DFT results

Be2MgS2Se (Cc), -2.4% strain applied along the [001] axis; GGA-PBEsol; computed electronic band gap 2.5 eV
NbPd5Zn (P4/mmm); DFT-LDA; computed electronic band gap 0.0 eV
CuLaY4 (P4/mmm); HSEsol+SOC; computed electronic band gap 0.0 eV
B2NP (R3m), +1.5% biaxial strain in the (10-10) plane; HSE; computed electronic band gap 0.9 eV
Cu2SnTe3 (Imm2), -0.8% biaxial strain parallel to (001); LAK; computed electronic band gap 0.0 eV
AlAs2In3Sb2 (C2), at 1.5 GPa; TASK; computed electronic band gap 1.2 eV
h-BN (P63/mmc), +1.2% uniaxial strain along [1-100]; GFN1-xTB (tight binding); computed electronic band gap 4.0 eV [experimental value: unstrained BN (hexagonal, P63/mmc): band gap 6.4 eV (approximate)]
ZrSSe (Pnma); GW (G0W0 from r²SCAN); computed electronic band gap 1.4 eV [experimental value: ZrSSe (alloy, P-3m1): band gap 1.32 eV (optical absorption)]
IrPtSi (F-43m); HSE; computed electronic band gap 0.0 eV
Be5CdTe6 (P31m); GGA-PBEsol; computed electronic band gap 1.9 eV
wurtzite boron monophosphide; WC; computed electronic band gap 1.0 eV [experimental value: BP (F-43m): band gap 2.0 eV (298 K)]
monoclinic WO3 (P21/c); r²SCAN0+SOC (remark: doubtful: this method may have relaxed the cell to another structure than the given one); computed electronic band gap 3.9 eV [experimental value: band gap 2.8 eV (approximate)]
CrGe4V3Zr4 (C2/m), at 10 GPa; HSE; computed electronic band gap 0.0 eV
Ir3NiRu2Sc6 (C2/m), +2% strain applied along the [010] axis; HSE; computed electronic band gap 0.0 eV
TiW (Cmmm); HSE; computed electronic band gap 0.0 eV
Pb3SeTe3Zn (Cm); r²SCAN (remark: doubtful: the k-points may have missed a band edge, or a crossing of bands); computed electronic band gap 0.9 eV
Ag2GeTe2S (Cmc21), at 1 GPa; HSE; computed electronic band gap 0.7 eV
aluminium nitride (Fm-3m), [110]–[001] shear strain: +2.4%; AM05; computed electronic band gap 4.1 eV [experimental value: unstrained AlN (wurtzite, P63mc): band gap 6.1 eV (0 K)]
Ge2NiPd2Ru (P-4m2); HISS; computed electronic band gap 0.0 eV
BiInTe3 (P21/m); PBE0-1/3 (remark: doubtful: the k-mesh, or the interpolation on it, may be too coarse); computed electronic band gap 1.6 eV
HgSe2Sn (R3m); rVV10; computed electronic band gap 0.4 eV
BaBr2CaF2 (P4mm), in the BaSrF2Br2 lattice; GGA-PBEsol; computed electronic band gap 4.5 eV
In2SiGeS6 (Cm); r²SCAN+D3(BJ); computed electronic band gap 1.4 eV
Pb2SeSn2Te3 (R3m), under biaxial strain of +1% in the (0001) plane, other dimensions fixed; HLE16; computed electronic band gap 1.1 eV
BePbSb2 (I-42d), under biaxial strain of +2% in the (100) plane, other dimensions fixed; r²SCAN+D3(BJ); computed electronic band gap 0.0 eV
La3NOS2 (C2/m); HSE; computed electronic band gap 2.9 eV
SiO2 (P21/c), +0.75% biaxial strain in the (100) plane; r²SCAN+D4; computed electronic band gap 6.3 eV [experimental value: unstrained SiO2 (hexagonal, P3121): band gap 8.9 eV (direct)]
SrCaZn2Cl8 (I-4), +3.6% shear strain between [001] and [110]; r²SCAN+D4+SOC; computed electronic band gap 5.1 eV
Cu2Sb-type MnAlGe (P4/nmm), +2% uniaxial strain along [001]; HSE; computed electronic band gap 0.0 eV [experimental value: unstrained MnAlGe (P4/nmm): band gap 0 eV (metallic, no gap)]
Heusler Co2FeSn; HSE12s; computed electronic band gap 0.0 eV
GeRu3Zn2 (P2/m); HSEsol; computed electronic band gap 0.0 eV
HfZnIn2 (P4/mmm); optB86b-vdW; computed electronic band gap 0.0 eV